Calculated properties

Compound, Space group, System, experiment, Theory, Remark, Result
NiCuAl2, Fm-3m, -, -, r²SCAN, -, volume 12 Å³/atom
Ta2WN3, P-62c, -, -, HSE06, -, theoretical band gap 0.0 eV
Ti2Rh, I4/mmm, -, -, PBEsol, -, elastic constant C13 124.5 GPa; elastic constant C33 253.1 GPa; elastic constant C44 105.0 GPa; Poisson's ratio (Hill average) 0.280; longitudinal speed of sound in a polycrystal 6.340 km/s; transverse speed of sound in a polycrystal 3.505 km/s
BaCdTe2, I-4m2, -, -, WC, -, formation energy -1.0 eV/atom
Mg2GeSiN4, I-4, -, -, PET-OMat-S (machine-learned potential), -, elastic constant C44 143.7 GPa; Poisson's ratio (Hill average) 0.262; longitudinal speed of sound in a polycrystal 8.546 km/s; transverse speed of sound in a polycrystal 4.852 km/s; elastic Debye temperature 713.0 K
Hf4C, Pm-3m, -, -, LDA, -, volume 18 Å³/atom
HfVSn, I4/mmm, -, -, PET-MAD-S 1.6 (machine-learned potential), -, lowest optical phonon at the zone centre (negative if imaginary) 69.90 cm⁻¹
Rb2Au6Se3S, Cm, -, -, PET-MAD-S 1.6 (machine-learned potential), -, formation energy -0.5 eV/atom
Cu2GaAlTe4, I-4, -, "Cu2GaAlTe4 (alloy, I-42d): band gap 1.65 eV (film, optical absorption)", r²SCAN, -, theoretical band gap 1.0 eV
ZrHf2C2, Immm, -, -, PBEsol, without LO-TO splitting, highest zone-center phonon 599 cm-1
orthorhombic V2O5, Pmmn, (100) in-plane biaxial strain of +1.5%, unstrained V2O5 (Pmmn): static permittivity 14, r²SCAN, -, static dielectric constant 16
HfGe2, Cmcm, +2% [001] uniaxial strain, unstrained HfGe2 (Cmcm): volume 18.03 Å³/atom (diffraction), MACE-MPA-0 (machine-learned potential), -, volume 18 Å³/atom
Sr6Bi3I2Br, C2/m, -, -, BLYP, -, hole mass (harmonic mean over directions) 0.396 m_e; energy of mixing from Sr2BiI and Sr2BiBr in the R-3m structure 3.265 meV/atom
Ni4Al3In5, P-43m, -, -, MACE-MPA-0 (machine-learned potential), -, bulk modulus 80 GPa
TaPd2Zn, P4/mmm, -, -, HSE06, -, lowest optical phonon at the zone centre (negative if imaginary) 112.5 cm⁻¹
NaCoO2, P4/nmm, -, "NaCoO2 (R-3m): highest zone-centre phonon 586 cm⁻¹ (powder, Raman scattering)", HSE06, not the ground state; doubtful: two programs disagree under PBEsol; without LO-TO splitting, highest zone-center phonon 836 cm-1
ordered BeSe0.5Te0.5, I-42d, -, -, PBEsol, -, elastic Debye temperature 381.4 K
ordered Nb0.125Ta0.875, P4/mmm, -, -, r2SCAN+rVV10, -, density of states within about 0.2 eV of the Fermi level 1.304 states/eV per atom
Y2ScCu, P4mm, -, -, HSE06, -, volume 26 Å³/atom
In3Al2P2Sb3, R3m, (0001) in-plane biaxial strain of +1.5%, -, r²SCAN, -, "energy relative to the unstrained cell 4.772 meV/atom; mean in-plane stress, positive in tension 1.719 GPa"
H2GaCl5, P1, -, -, GW (G0W0 from r2SCAN), -, theoretical smallest direct gap 7.910 eV
HfRhP, F-43m, -, -, HSE06, -, theoretical band gap 1.6 eV
TaPt, P4/nmm, -, -, PBEsol, -, density of states within about 0.2 eV of the Fermi level 0.473 states/eV per atom; mean Fermi velocity 5.170 10⁵ m/s; shear modulus (Hill average) 88.96 GPa; Young's modulus (Hill average) 239.0 GPa; elastic constant C11 313.3 GPa; elastic constant C12 262.7 GPa
ZrS3, P21/m, +2% uniaxial strain along [100], -, LDA, -, volume 20 Å³/atom
Pb6STe5, C2/m, -, -, r²SCAN, -, theoretical smallest direct gap 0.922 eV
ZnCo3Ge2, P6/mmm, -, -, MACE-MPA-0 (machine-learned potential), -, bulk modulus 149 GPa
Li2ReBr4Cl2, P-1, -, -, rVV10, not the ground state, magnetic moment 0.3 μB/atom
MgZnIn, P-62m, -, -, PBEsol, -, density of states within about 0.2 eV of the Fermi level 0.318 states/eV per atom
In2GaAs2Sb, P-3m1, +2.25% shear strain between [0001] and [1-100], -, PET-MAD-S 1.6 (machine-learned potential), -, energy relative to the unstrained cell 1.334 meV/atom; shear stress 0.849 GPa
Sn4GeS4Se6, P3m1, -, -, PET-OMAD-S+D3(BJ) (machine-learned potential), doubtful: it relaxed to a cell whose proportions differ from the given one's by over 8%; without LO-TO splitting, highest zone-center phonon 326 cm-1
BeAg2SnTe4, I-42m, -, -, MS0, -, density of states within about 0.2 eV of the Fermi level 0.141 states/eV per atom
Ca2ZnNi2, Immm, -, -, vdW-DF-cx, -, formation energy -0.3 eV/atom